Computed values

MgCdSe₂ (#156)
functional: HSE06@PBE
theoretical lowest direct band-gap energy E_dir: 2.109 eV

ScInN₂(101̄0) surface (#166), d_slab = 3.8 Å
functional: GGA-PBE
theoretical lowest direct band-gap energy E_dir: 0.443 eV

boron thiophosphate (BPS₄) (#82), (100) face, d_slab = 10.6 Å
functional: PBE0@PBE
theoretical lowest direct band-gap energy E_dir: 4.043 eV
observed: bulk BPS4 (alloy, Ibam): band gap 3.3 eV (UV-vis-NIR spectroscopy)

MgZnO2 (P-6m2), (11-20) surface, 7.0 Å film
functional: HSE06@PBE
theoretical lowest direct band-gap energy E_dir: 3.891 eV
observed: MgZnO2 (alloy, P63mc): band gap 4.5 eV (film)

BiSbSeTe₂ (#12), nanosheet, 1L
functional: LDA
theoretical lowest direct band-gap energy E_dir: 1.070 eV

Mg₃ZnCd₂Te₆(010) surface (#8), d_slab = 13.6 Å
functional: HSE06@PBE
theoretical lowest direct band-gap energy E_dir: 2.487 eV

silica (SiO₂) (#33), (010) face, d_slab = 10.7 Å
functional: r²SCAN
theoretical lowest direct band-gap energy E_dir: 4.483 eV
observed: bulk SiO2 (P42/mnm): optical gap 8.75 eV (single crystal, 290 K, optical absorption threshold)

Bi₃SbS₂Te₄ (#8)
functional: PBE+D4
remark: doubtful: the gap is so narrow that the bands may be crossed or inverted
theoretical lowest direct band-gap energy E_dir: 0.038 eV

InGa2Al2As5 (Cm), (010) surface, 6.2 Å film
functional: GGA-PBE
remark: doubtful
theoretical lowest direct band-gap energy E_dir: 0.749 eV

thortveitite-type cadmium pyroarsenate(110) surface, d_slab = 10.9 Å
functional: PBE+D3
theoretical lowest direct band-gap energy E_dir: 2.186 eV

AgCuGeSe₃(010) surface (#8), d_slab = 4.1 Å
functional: GGA-PBE
theoretical lowest direct band-gap energy E_dir: 0.931 eV

KNbS₂(112̄0) surface (#194), d_slab = 6.8 Å
functional: HSE06@PBE
remark: doubtful: the step to a band edge, which was taken from another method's bands, may not hold here
theoretical lowest direct band-gap energy E_dir: 0.397 eV

silver copper sulfide (AgCuS) (#63)
functional: GLLB-SC
theoretical lowest direct band-gap energy E_dir: 0.947 eV
observed: AgCuS (room-temperature orthorhombic (beta), Cmc21): band gap 1.25 eV (powder, 300 K, diffuse reflectance)

3R-MoS2 (R3m), sheet, 5 layers
functional: PBE+D3(BJ)
theoretical lowest direct band-gap energy E_dir: 1.444 eV

HfPtS2Se2 (Pm), sheet, 1 layer
functional: LDA
theoretical lowest direct band-gap energy E_dir: 0.883 eV

Al₅P₂As₃ (#160)
functional: GGA-PBEsol
theoretical lowest direct band-gap energy E_dir: 2.041 eV

zincblende gallium nitride(110) surface, d_slab = 6.4 Å
functional: HSE06@PBE
theoretical lowest direct band-gap energy E_dir: 2.731 eV
observed: bulk GaN (cubic, F-43m): band gap 3.3 eV

Sr₂SeS(110) surface (#123), d_slab = 6.2 Å
functional: GLLB-SC
theoretical lowest direct band-gap energy E_dir: 5.195 eV

rocksalt tin telluride(001) surface, d_slab = 9.4 Å
functional: HSE
theoretical lowest direct band-gap energy E_dir: 0.512 eV
observed: bulk SnTe (rock-salt, Fm-3m): band gap 0.3 eV (0 K, direct)

Ge₂Sb₄Se₃Te₅ (#8)
functional: r2SCAN+rVV10
theoretical lowest direct band-gap energy E_dir: 0.508 eV

InGaAl₂N₄ (#82)
functional: LDA
theoretical lowest direct band-gap energy E_dir: 2.095 eV

NbNO (I41md)
functional: GGA-PBE
theoretical lowest direct band-gap energy E_dir: 1.495 eV
observed: NbNO (P21/c): band gap 2.1 eV (film)

SnGeSe2 (R3m)
functional: optB88-vdW
theoretical lowest direct band-gap energy E_dir: 0.353 eV

Mg₂SSe(112̄0) surface (#160), d_slab = 4.1 Å
functional: GGA-PBE
theoretical lowest direct band-gap energy E_dir: 3.390 eV